DFT results

Crystal  Space group  Case  Method  Remark  Result  experiment
AgAlTe2  I-42d, No. 122  -  HSE06  -  calculated VBM–CBM gap 2.09 eV  band gap 2.27 eV (chalcopyrite, 300 K)
Cd2Si2PSb3  C2, No. 5  -  r2SCAN+SOC  -  me* 0.09 m0  -
Sc2Pt2Ni2ZnIn  P-4m2, No. 115  -  optPBE-vdW  -  density of states N(E) averaged over approximately EF ± 0.4 eV 0.614 states/eV per atom  -
Ba2YAg5S6  C2/m  +1% biaxial strain in the (010) plane, other dimensions held  r²SCAN  -  minimum optical phonon frequency ω_min at the Γ point (imaginary modes negative) 31.61 1/cm  -
ZrTi3S8  R-3m, No. 166  -  GGA-PBEsol  -  Debye temperature derived from elastic moduli 366.2 K  -
In6GaP7  R3m, No. 160  -  PET-MAD-S 1.6 (machine-learned potential)  -  minimum optical phonon frequency ω_min at the Γ point (imaginary modes negative) 30.60 1/cm; mean κ_lat (T = 300 K) 37.94 W/(m K); lattice thermal conductivity perpendicular to the c axis at 300 K 39.16 W/(m K); κL along the c axis at 300 K 35.48 W/(m K); directionally averaged lattice thermal conductivity at 300 K without isotope scattering 38.26 W/(m K)  -
BaSr2In  I4/mmm, No. 139  -  HISS  -  volume per atom 48.0 Å^3/atom  -
Bi4Se2S  R-3m  at 1.5 GPa  vdW-DF3-opt2  -  calculated VBM–CBM gap 0.00 eV  -
TiHfCu2Ge4  P4mm  -  PET-OMat-S (machine-learned potential)  -  minimum optical phonon frequency ω_min at the Γ point (imaginary modes negative) 86.67 1/cm  -
BaAuInGe2  I-4m2, No. 119  -  HSE06  -  density of states N(E) averaged over approximately EF ± 0.2 eV 0.210 states/eV per atom  -
CoGaS  Pmn21, No. 31  -  PET-OMat-S (machine-learned potential)  -  bulk modulus K 103 GPa  -
orthorhombic CrB  -  -  GGA-PBEsol  without LO-TO splitting  highest-frequency Γ mode without LO–TO splitting 838 1/cm  -
HfZrMoIr  P4mm  -  HSE06  -  volume per atom 17.8 Å^3/atom  -
NaLuPoTe  R3m, No. 160  1/1 SL  DD-r2SCANH  -  calculated VBM–CBM gap 2.11 eV  -
monoclinic Cu2SiS3  Cc  +5.4% shear strain between [010] and [100]  GGA-PBEsol  -  calculated minimum direct band gap 1.152 eV  unstrained Cu2SiS3 (Cc): band gap 2.56 eV (powder)
rutile TiO2  P42/mnm, No. 136  +1.8% [110]/[001] shear strain  SCAN+rVV10  -  calculated VBM–CBM gap 2.21 eV  unstrained TiO2 (rutile, P42/mnm): band gap 3.0 eV (direct)
CaZn3Al  I4mm, No. 107  constrained to the SrZn3Al lattice  r²SCAN  -  mean nearest-neighbour distance 2.726 angstrom; mean distance between the calcium site and the 16 closest atoms 3.403 angstrom  -
Hg3Mg4Se7  R3, No. 146  -  r²SCAN  -  hole eff. mass (directional harmonic avg.) 0.382 m0; highest phonon frequency at q = 0 for the cell used in the calculation 290.2 1/cm  -
TiCoAl2  P4/mmm, No. 123  -  r²SCAN  -  total magnetic moment per atom 0.43 μB/atom  -
In4AlN5  R3m  -  HISS  -  volume per atom 14.1 Å^3/atom  -
CdPtAgAu5  Immm, No. 71  -  HSE06  -  density of states N(E) averaged over approximately EF ± 0.4 eV 0.264 states/eV per atom; Voigt–Reuss–Hill shear modulus 26.59 GPa; E_Hill 75.05 GPa; highest phonon frequency at q = 0 for the cell used in the calculation 162.8 1/cm; formation energy referenced to the I4/mmm phases of Pt2AgAu5 and Cd2AgAu5 -2.254 meV per atom; Voigt-Reuss-Hill Poisson ratio ν_VRH 0.411  -
BaGa2Ge2  I4/mmm, No. 139  -  HISS+SOC  -  volume per atom 23.5 Å^3/atom  -
TeS2  C2, No. 5  +2.25% [001]/[010] shear strain  PET-MAD-S 1.6+D3(BJ) (machine-learned potential)  doubtful: it relaxed to a cell whose proportions differ from the given one's by over 8%  E(ε) − E(0) 1.560 meV per atom; σ_shear 0.757 GPa  -
MgTi2O5  Cmcm  on the lattice of MgCr2O5  r²SCAN  without LO-TO splitting  highest-frequency Γ mode without LO–TO splitting 746 1/cm  MgTi2O5 (Cmcm): highest zone-centre phonon 784 cm⁻¹ (at room temperature, by Raman spectroscopy, on a powder)